Within r2SCAN+rVV10, TiSc<sub>3</sub>As<sub>4</sub> (100) (space group #221) is found to have an E<sub>surf</sub> of 0.86 J m⁻².

The (010) surface of Pb2Ti7SnO20 (space group Cmm2) (against: ZnO) was studied in band alignment (HSE06, as a correction to r2SCAN+rVV10), where its HSE06 CBO vs. ZnO equals -1.20 eV, its E<sub>v</sub>(ZnO) − E<sub>v</sub> at the HSE06 level equals 1.16 eV and its lowest carrier injection barrier from ZnO calculated with the HSE06 hybrid functional equals -1.20 eV.

Within r2SCAN+rVV10, B4O5S (space group P1) is found to have a magnetic moment of 0.00 Bohr magnetons per atom.

PbSb2F14 (space group P-1) was studied in r2SCAN+rVV10, where its atomic volume equals 15.9 Å³/atom.

Within DFT (r2SCAN), MoHoSiB<sub>2</sub> (space group #11) is found to have a ρ<sub>calc</sub> of 7.94 g/cc, a ΔE vs. competing phases of 43 meV atom⁻¹ and a DOS(E<sub>F</sub>) of 0.33 per eV per atom.

Ni<sub>2</sub>LaBaC<sub>4</sub> (100) (space group #38) (another cut, no spin) was studied in DFT (r2SCAN), where its E<sub>surf</sub> equals 1.15 J m⁻².

Within the learned potential PET-OMATPES, at its own relaxed structure and not DFT's, CoPtGa3 (space group P3m1) is found to have a MLIP-relaxed volume of 14.83 Å³/atom, a MLIP formation energy (MLIP-relaxed structures) of -0.420 eV/atom and a MLIP energy above competing phases (MLIP-relaxed structures) of 43 meV atom⁻¹.

spinel Y2CdSe4 (space group Fd-3m) was studied in DFT (r2SCAN), where its atomic volume equals 28.8 Å³/atom.

Within DFT-PBE, Pb<sub>2</sub>Y<sub>2</sub>Cs (001) (space group #139) is found to have a work function Φ of 2.46 eV.

Within DD-RSH-CAM with spin-orbit coupling, BaTl<sub>2</sub>F<sub>4</sub> (space group #139) is found to have a computed DD-RSH-CAM minimum direct gap minus fundamental gap of 0.86 eV.

sodium-doped CdTe (10^19.9 cm⁻³) codoped with chlorine (10^17.2 cm⁻³) and grown at T = 650 °C with anion share 1 was studied in VASP (PBEsol), where its log10 p (cm^-3) equals 19.10, its base-10 logarithm of the compensating charge per cubic centimeter equals 18.98, its base-10 logarithm of the equilibrium solubility in cm⁻³ equals 14.63 and its thermodynamic supersaturation equals 0.217 eV.

Within DFT-PBE, AuCa<sub>3</sub> (011) (space group #62) is found to have a work function Φ of 2.77 eV.

Pd<sub>2</sub>ThGe<sub>2</sub> (103) (space group #139) was studied in RPBE, where its dissociative chemisorption energy of H<sub>2</sub> with fragments on neighbouring sites at the RPBE level equals 0.31 eV.

Si(111)–CH<sub>3</sub> (ε = −2.5%) was studied in our DFT code (LDA), where its energy of grafting equals 0.268 eV per site and its ionization potential (IP) equals 3.59 eV.

Within Quantum ESPRESSO (PBE, equivalent core), the Si–Si dimer with its dangling bonds capped by F (left) and H (right) is found to have a 2p core-level shift (CLS) of the left silicon atom of 1.09 eV and a ΔBE(Si 2p, right atom) of 0.17 eV.

Experimentally, ScAlO3 (Pnma) has a volume of 9.30 Å³/atom (diffraction). Within DFT (r2SCAN), ScAlO3 perovskite (space group Pnma) is found to have an atomic volume of 9.3 Å³/atom.

Within DFT (r2SCAN), Ti<sub>2</sub>Mg<sub>3</sub>O<sub>5</sub> (space group #164) is found to have a magnetic moment of 0.00 Bohr magnetons per atom.

Within our DFT code (r2SCAN), In in Si(001) at −1% strain under Cl at Δμ = −0.56 eV is found to have a surface free energy γ<sub>s</sub> of 0.992 J m⁻², a clearing chemical potential of -0.986 eV and a distance in chemical potential to a phase boundary of 0.43 eV.

Within DFT-PBE, NiBa (space group #194) is found to have an atomic volume of 27.8 Å³/atom.

Nb<sub>2</sub>Ba<sub>5</sub>O<sub>10</sub> (space group #1) was studied in DFT (r2SCAN), where its ρ<sub>calc</sub> equals 5.02 g/cc and its cohesive energy equals 6.07 eV/atom.

Within r2SCAN+rVV10, Er<sub>2</sub>Cs<sub>3</sub>Cl<sub>9</sub> (space group #167) is found to have a ΔE<sub>f</sub> of -2.63 eV/atom.

Within VASP (PBEsol), WS2, doped with 10^20.6 cm⁻³ Ta, grown at 1100 °C with anion share 0.3 is found to have a log10 p (cm^-3) of 20.60, a base-10 logarithm of the equilibrium solubility in cm⁻³ of 20.97 and a thermodynamic supersaturation of -0.303 eV.

Within HSE (33% exact exchange) defect energies in mass action, a crystal of CuI grown at anion share 0.65 and a temperature of 350 °C, with zinc doping of 10^16 per cm³ is found to have a log10 p (cm^-3) of 19.75.

Within DFT (r2SCAN), Pd9Tl2Pb (space group I4mm) is found to have a ρ<sub>calc</sub> of 13.09 g/cc, a ΔE vs. competing phases of 11 meV atom⁻¹, a cohesive energy of 3.92 eV/atom and a DOS(E<sub>F</sub>) of 0.21 per eV per atom.